w-BAs, (0001) plane strained biaxially by -2.4% by PBEsol → frequency of the lowest Γ-point optical mode (negative values denote imaginary frequencies) 131.1 1/cm, mean clamped-ion dielectric constant 9.640
Li2ScAsS4 (C2/m, no. 12) by MS2 → V/N 18 A^3/atom
rock-salt ZnO (Fm-3m, no. 225) by LDA → calculated min. direct gap 2.647 eV; vs measured: ZnO (adamantine, P63mc): band gap 3.3 eV (300 K)
CsPbClI2 (P4/mmm, no. 123) by PBE → ΔHf -1.3 eV/atom
Pb2SnTiO6 (Pmm2), +0.8% biaxial strain in the (001) plane by LDA → calculated energy gap 1.6 eV
theta-TaN by PBE → V/N 11 A^3/atom; vs measured: volume 10.78 Å³/atom (diffraction)
ZrPCl (P-4m2, no. 115), P = 2 GPa by LDA → V/N 20 A^3/atom
CaMnAsBi (I4/mmm, no. 139) by PBE → largest single-site spin moment (m_max) 3.540 Bohr magnetons